[HSE06] Ag1 Ga1 Sr1 Zn1 (space group R3m): B0 = 42 GPa
[PBEsol] B2 iron monosilicide: B0 = 260 GPa; vs experiment: bulk modulus = 225 GPa (powder, experimental equation of state to 67 GPa)
[PBEsol] Ge1 Hf1 Pt1 (space group P63mc): B0 = 158 GPa
[PBEsol] Ca2AuB (space group R3m): B0 = 29 GPa